Computed values

1. S3SbSc (P21/m): DFT-HSE06 calculated minimum direct band gap 1.70 eV, calculated band gap with SOC 1.31 eV, calculated minimum direct band gap with spin-orbit coupling 1.69 eV
2. BaN3Re (C2/c): DFT-HSE06 calculated minimum direct band gap 2.92 eV, calculated band gap with SOC 2.74 eV, calculated minimum direct band gap with spin-orbit coupling 2.87 eV
3. As2BFeO6 (C2/c): DFT-HSE06 calculated minimum direct band gap 3.22 eV
4. Al2GeMgO6 (C2/c): DFT-HSE06 calculated minimum direct band gap 4.66 eV, calculated band gap with SOC 4.66 eV
5. Rb2CrCl4F2 (Fmmm): DFT-HSE06 calculated minimum direct band gap 1.85 eV
6. FeO8P2Te (P-1): DFT-HSE06 calculated minimum direct band gap 3.10 eV, calculated band gap with SOC 3.03 eV
7. CoO6Pt3 (Cmmm): DFT-HSE06 calculated minimum direct band gap 1.33 eV, calculated band gap with SOC 1.23 eV
8. Cl4K2Sr (Pbam): DFT-HSE06 calculated minimum direct band gap 6.54 eV, calculated band gap with SOC 6.52 eV
9. C7H5ClN2O (P21/c): r2SCAN+rVV10 calculated minimum direct band gap 3.72 eV
10. Mn2NbO24P6Ti3 (R3): DFT-HSE06 calculated minimum direct band gap 1.35 eV
11. LiAg2NpCl8 (P2/m): DFT-HSE06 calculated minimum direct band gap 0.16 eV
12. HfKS3 (C2/c): DFT-HSE06 calculated minimum direct band gap 2.67 eV, calculated band gap with SOC 2.63 eV, calculated minimum direct band gap with spin-orbit coupling 2.67 eV
13. Rb2Na2GeS4 (C2/c): DFT-HSE06 calculated minimum direct band gap 3.53 eV, calculated band gap with SOC 3.53 eV
14. C11H16N4O2S (P-1): DFT-HSE06 calculated minimum direct band gap 4.12 eV, calculated band gap with SOC 4.12 eV
15. RbInPo2 (I4/mcm): r2SCAN+rVV10 calculated minimum direct band gap 1.27 eV, calculated band gap with SOC 0.45 eV
16. Na2O2Pd (Cmc21): DFT-HSE06 calculated minimum direct band gap 3.84 eV, calculated band gap with SOC 3.37 eV
17. TlZnRuCl6 (P312): r2SCAN+rVV10 calculated minimum direct band gap 0.52 eV, calculated band gap with SOC 0.48 eV
18. Ba2BiEuO6 (P-1): DFT-HSE06 calculated minimum direct band gap 3.62 eV
19. BBaSe3 (P21/c): DFT-HSE06 calculated minimum direct band gap 2.19 eV, calculated band gap with SOC 2.10 eV
20. Cs3O2Pd (Pnnm): r2SCAN+rVV10 calculated minimum direct band gap 0.33 eV
21. YPO4 (yttrium phosphate) (Cmcm): DFT-r2SCAN calculated minimum direct band gap 6.64 eV; vs experiment: YPO4 (I41/amd): optical gap = 8.55 eV (powder, 7 K, exciton peak in VUV luminescence excitation spectrum)
22. C12H12Cl2GaN (P21): DFT-HSE06 calculated minimum direct band gap 3.94 eV, calculated band gap with SOC 3.92 eV
23. alpha-lanthanum sulfide: DFT-HSE06 calculated minimum direct band gap 1.53 eV, calculated band gap with SOC 1.52 eV; vs experiment: La2S3 (phase not stated): band gap = 2.8 eV; La2S3 (γ, Th3P4-defect structure, I-43d): optical gap = 2.8 eV
24. GeO8SrV2 (C2/m): DFT-HSE06 calculated minimum direct band gap 4.98 eV, calculated band gap with SOC 4.61 eV
25. AsMgNa (P4/nmm): GW (G₀W₀@r2SCAN) calculated minimum direct band gap 2.30 eV, renormalisation factor Z at the valence-band maximum 0.76, Z_CBM 0.79, calculated band gap with SOC 2.22 eV, calculated minimum direct band gap with spin-orbit coupling 2.22 eV
26. half-Heusler BiNiTm: DFT-HSE06 (remark: 4f levels left out) calculated minimum direct band gap 0.97 eV, calculated band gap with SOC 0.21 eV, calculated minimum direct band gap with spin-orbit coupling 0.95 eV
27. ScTbTe4Tl2 (P2/m): r2SCAN+rVV10 (remark: 4f levels left out) calculated minimum direct band gap 0.39 eV
28. C7H3AgN2O2S (P21/c): r2SCAN+rVV10 calculated minimum direct band gap 1.89 eV
29. hexagonal GaInO3: DFT-HSE06 calculated minimum direct band gap 3.51 eV, calculated band gap with SOC 3.28 eV; vs experiment: GaInO3 (β-Ga2O3 type, C2/m): band gap = 3.3 eV (approximate)
30. BiFS (P63mc): DFT-HSE06 calculated minimum direct band gap 2.67 eV, calculated band gap with SOC 1.73 eV, calculated minimum direct band gap with spin-orbit coupling 1.94 eV
31. C7H5CuN6S (P21/c): r2SCAN+rVV10 calculated minimum direct band gap 0.82 eV
32. I2S2V (P-1): DFT-HSE06 calculated minimum direct band gap 2.16 eV, calculated band gap with SOC 2.05 eV